Calculated properties

According to DFT-PBEsol, monoclinic Cd₆Se₃TeS₂ (space group Cm) has an electron effective mass m* of 0.06 m_0.
At the DFT-r2SCAN level, C substituting for N (next to 1 Hf and 5 Ti) in Hf2Ti3N5 (space group I4/mmm) (1 in 25) shows an a-axis length of 3.099 angstrom, a lattice parameter c of 21.86 angstrom, a mean dopant-site bond length (CN = 6) of 2.132 angstrom and a ΔV_atom/V_atom of 0.292 %.
According to DFT-PBE, orthorhombic HfTi₃S₈ (space group Cmmm) has a volume of 20.6 Å³ per atom.
According to DFT-PBE, the (101̄0) trigonal AuCoAs₂ surface (space group P3̄m1) (6.7 Å film) has a near-Fermi-level density of states (DOS, window half-width ≈ 0.2 eV) of 0.753 states/eV per atom.
At the PET-MAD-S 1.6 (machine-learned potential) level, orthorhombic Mo₃Al (space group Immm) shows a minimum optical phonon frequency ω_min at the Γ point (imaginary modes negative) of 178.7 cm^-1.
According to DFT-PBEsol, MgCdZn2S4 (space group Cm) has a S–neighbour distance averaged over the 4 closest atoms of 2.404 angstrom.
According to DFT-PBEsol, a gallium-for-niobium substitution (Ga(Nb)) in trigonal NbSi₃C₄ (space group P3m1) (1 in 4) has a near-Fermi-level density of states (DOS, window half-width ≈ 0.4 eV) of 0.155 states/eV per atom.
According to DFT-r2SCAN, the (110) tetragonal NbW₄ surface (space group I4/mmm) (6.7 Å film) has a surface formation energy of 3.41 J m⁻².
According to HSE06@PBE, the (112̄0) rhombohedral InAlO₃ surface (space group R3c) (10.3 Å film) has an ionization potential (IP) of 7.87 eV.
At the PW91 level, the (001) orthorhombic ZrPtSi surface (space group Pnma) (11.3 Å film) shows an E_vac − EF of 3.89 eV.
At the DFT (LDA) level, a neutral copper-site vacancy (V(Cu)) in cubic AgCuNiAl (space group F4̄3m) (32-atom cell) shows a near-Fermi-level density of states (DOS, window half-width ≈ 0.4 eV) of 0.433 states/eV per atom.
According to PBE+D3(BJ), monoclinic HfSnS₂Se₂ (space group Cm) has a formation enthalpy of -0.93 eV per atom.
At the DFT-PBEsol level, monoclinic Ta₂TiVB₄ (space group P2/m) shows an a-axis length of 5.432 angstrom, a unit cell dimension b of 3.169 angstrom, a lattice parameter c of 5.486 angstrom, a ρ of 9.408 g/cc, an average nearest-neighbor distance ⟨dNN⟩ of 2.204 angstrom and a V–neighbour distance averaged over the 6 closest atoms of 2.178 angstrom.
According to DFT-PBE, the (110) tetragonal Zr₂TiN₃ surface (space group I4/mmm) (6.8 Å film) has an average nearest-neighbor distance ⟨dNN⟩ of 2.156 angstrom, a vertical distance between the film's topmost and bottommost nuclei of 4.701 angstrom and a closest atom–atom distance of 2.005 angstrom.
According to DFT-PBEsol, a vanadium-for-tin substitution (site 2 of 2) in monoclinic SnSiO₄ (space group P2) (1 in 6) (remark: doubtful: the moment doesn't fit the electron count, so bands are partly filled on this k-mesh) has a total spin moment per cell of 0.888 μ_B and a largest local spin magnetic moment μ_spin of 0.631 μ_B.
According to DFT-PBE, the (112̄0) hexagonal TaNbC₂ surface (space group P6̄m2) (3.7 Å film) has an E_vac − EF of 3.91 eV.
At the DFT-PBE level, orthorhombic Mg₃AlBS₆ (space group Pmn2₁) shows an Al–neighbour distance averaged over the 3 closest atoms of 2.241 angstrom.
According to DFT-r2SCAN, a zirconium-for-hafnium substitution (Zr(Hf)) in rhombohedral HfNb₃C₄ (space group R3̄m) (1 in 4) has an a-axis length of 3.196 angstrom, a lattice parameter c of 31.34 angstrom, a mean dopant-site bond length (CN = 6) of 2.308 angstrom and a ΔV_atom/V_atom of 0.307 %.
According to DFT-PBE, Ni substituting for Ag in Ag (space group Fm-3m) (1 in 27) (remark: doubtful) has a near-Fermi-level density of states (DOS, window half-width ≈ 0.4 eV) of 0.316 states/eV per atom.
Experiment gives Pt2Si (I4/mmm) a work function of 5.17 eV (photoemission in ultrahigh vacuum). At the DFT-PBE level, the (100) surface of Pt2Si (space group I4/mmm) (3.9 Å film) shows an E_vac − EF of 5.44 eV.
According to DFT-PBEsol, TiWRu2 (space group P4/mmm) has an a-axis length of 2.955 angstrom, a lattice parameter c of 6.558 angstrom, a ρ of 12.58 g/cc, an average nearest-neighbor distance ⟨dNN⟩ of 2.623 angstrom and a closest atom–atom distance of 2.589 angstrom.
At the revPBE+D3(BJ) level, a neutral lithium-site vacancy (V(Li)) in orthorhombic LiBiCl₂Br₂ (space group Cmmm) (24-atom cell) (remark: doubtful) shows a total spin moment per cell of 0.999 μ_B.
At the DFT-PBEsol level, the (100) orthorhombic Ba₅P₄ surface (space group Pnma) (8.3 Å film) shows an electron affinity χ of 1.56 eV.
At the DFT-PBEsol level, the (100) surface of VTaO4 (space group I-4m2) (3.9 Å film) shows an average nearest-neighbor distance ⟨dNN⟩ of 1.893 angstrom, a vertical distance between the film's topmost and bottommost nuclei of 2.651 angstrom and a closest atom–atom distance of 1.818 angstrom.
At the DFT-PBE level, Al3InP2AsSb (space group Pmm2) shows an Al–neighbour distance averaged over the 4 closest atoms of 2.506 angstrom.
At the DFT-PBE level, a neutral Ta vacancy in Li2TaNbO6 (space group R3) (40-atom cell) shows a mean radial displacement of the defect's first coordination shell (positive outward) of 0.331 angstrom and a maximum host-atom displacement of 0.597 angstrom.
According to DFT-PBE, the (112̄0) trigonal Sn₂GeSTe₂ surface (space group P3m1) (6.3 Å film) has an electron affinity χ of 4.06 eV.
At the DFT-r2SCAN level, Ni substituting for Ru in Ru (space group Fm-3m) (1 in 27) shows a substitutional energy of 0.20 eV.
At the DFT-PBEsol level, Ge substituting for As in InAlAsSb (space group R3m) (1 in 7) shows a substitutional energy of 0.68 eV.
According to TPSS, an arsenic-for-germanium substitution (As(Ge)) in rhombohedral GeSi₃ (space group R3̄) (1 in 8) has a near-Fermi-level density of states (DOS, window half-width ≈ 0.4 eV) of 0.179 states/eV per atom.
At the DFT-PBEsol level, the (10-10) surface of MgLiP (space group P-62m) (17.0 Å film) shows an electron affinity χ of 3.51 eV.
According to PET-MAD-S 1.6 (machine-learned potential), the (010) monoclinic PtCu₃ surface (space group C2/m) (4.1 Å film) has a surface formation energy of 1.97 J m⁻².